DFT-PBE run on monoclinic Ti7HfSi7Ge (Pm), +3% biaxial strain parallel to (001) finished: density of states within about 0.4 eV of the Fermi level = 0.447 states/eV per atom
AM05 run on tetragonal BiInPd4Y4 (P4/m), at the lattice parameters of Y4Pd4AlBi finished: density of states within about 0.2 eV of the Fermi level = 0.593 states/eV per atom
DFT-PBEsol run on GaAl2BSb4 (P3m1) finished: volume = 26.2 Å³/atom
MACE-MPA-0 (machine-learned potential) run on Mo3Mn3Sn2 (Pm) finished: formation energy = 0.11 eV/atom
MACE-MPA-0 (machine-learned potential) run on hexagonal Ga5Ba (P6/mmm) finished: bulk modulus = 40 GPa
DFT-r2SCAN run on hexagonal RhRu9 (P-6m2), +1.2% biaxial strain parallel to (0001) finished: strain normal to the (0001) plane = -0.683 %
DFT-PBE run on Cu2Hg2N (P4/mmm) finished: formation energy = 0.43 eV/atom
DFT-r2SCAN run on monoclinic ZrLi4CO6 (C2), at 16 GPa finished: lattice constant b = 5.379 Å, lattice constant c = 5.360 Å, density = 3.495 g/cm³, mean distance to the nearest neighbour = 1.637 Å, mean distance from the Zr site to its 3 nearest neighbours = 1.921 Å
AM05 run on B2 cobalt monoaluminide finished: density of states within about 0.2 eV of the Fermi level = 0.424 states/eV per atom, mean Fermi velocity = 3.241 10⁵ m/s
Stillinger-Weber (force field) run on rhombohedral Zn5S2Te3 (R3m), -1.5% axial strain in the [1-100] direction finished: energy relative to the unstrained cell = 2.016 meV/atom, uniaxial stress, positive in tension = -1.730 GPa
PET-MAD-S 1.6 (machine-learned potential) run on wurtzite ZnO (P63mc), -1% uniaxial strain along [11-20] (remark: without LO-TO splitting) finished: highest zone-center phonon = 546 cm-1 [observed: ZnO (P63mc): highest zone-centre phonon = 552 cm⁻¹ (the silent B1 mode, at 10 K, by inelastic neutron scattering, on a single crystal)]
DFT-PBEsol run on Cu4Al3 (C2/m), +2% biaxial strain in the (001) plane, other dimensions held finished: theoretical band gap = 0.00 eV [observed: unstrained Cu4Al3 (monoclinic): band gap = 0 eV (metallic, no gap)]
DFT-PBEsol run on tetragonal HgCd2Se3 (I-4m2) finished: lowest optical phonon at the zone centre (negative if imaginary) = 27.04 cm⁻¹
PBE+U run on orthorhombic Mn2KF5 (Imma) finished: formation energy = -2.87 eV/atom
DFT-PBE run on monoclinic TiWV2O8 (Pm) finished: mean distance from the V site to its 6 nearest neighbours = 1.979 Å
MACE-MPA-0 (machine-learned potential) run on orthorhombic FeGeSi (Fmmm), +3% biaxial strain parallel to (001) finished: volume = 14.0 Å³/atom
MACE-MPA-0 (machine-learned potential) run on orthorhombic H2HgSiO4 (Pmc2_1) (remark: without LO-TO splitting) finished: highest zone-center phonon = 3156 cm-1
PET-OMAD-S+D3(BJ) (machine-learned potential) run on trigonal ZrHf4S2Se8 (P-3m1) finished: volume = 22.0 Å³/atom
HSE06@PBE run on monoclinic Si2GeO6 (C2), -1.6% biaxial strain parallel to (010) finished: theoretical band gap = 6.54 eV
DFT-PBEsol run on orthorhombic In4B4As3Sb5 (Pmm2) finished: volume = 23.4 Å³/atom
WC run on tetragonal Cu2SrP2O6 (I4/mcm) finished: volume = 13.5 Å³/atom
HSE06@PBE run on tetragonal GeZrO3 (I4/m) finished: theoretical band gap = 3.04 eV
DFT-r2SCAN run on monoclinic Ge5Si2C3 (Cm), at 12 GPa finished: theoretical band gap = 0.00 eV
vdW-DF run on In2AsN (P-4m2), -3% biaxial strain in the (001) plane finished: volume = 23.1 Å³/atom
DFT (LDA) run on CoNiSnSi (P4mm) finished: lowest optical phonon at the zone centre (negative if imaginary) = 124.6 cm⁻¹
DFT (LDA) run on GaBAsSb (Pmm2), on the lattice of InBAsSb finished: density of states within about 0.2 eV of the Fermi level = 0.441 states/eV per atom, mean Fermi velocity = 6.391 10⁵ m/s
MACE-MPA-0 (machine-learned potential) run on tetragonal Cd2CaSrO4 (P4/mmm) finished: lowest optical phonon at the zone centre (negative if imaginary) = -148.7 cm⁻¹
DFT-PBE run on tetragonal InMg6LiO8 (P4/mmm) (remark: doubtful) finished: hole mass (harmonic mean over directions) = 1.458 m_e
LAK run on hexagonal Pd6GeSi2 (P-62m), +1.5% axial strain in the [11-20] direction finished: density of states within about 0.2 eV of the Fermi level = 0.240 states/eV per atom
DFT-PBE run on orthorhombic W2VN3 (Amm2), applied [010]–[100] shear of +4.5% finished: density of states within about 0.2 eV of the Fermi level = 0.517 states/eV per atom, energy relative to the unstrained cell = 9.899 meV/atom, shear stress = 7.073 GPa
DFT-PBE run on scheelite-type silver pertechnetate (I4_1/a), +3% axial strain in the [001] direction finished: theoretical band gap = 1.72 eV
DFT (LDA) run on trigonal HfNbS4 (P-3m1) finished: formation energy = -1.61 eV/atom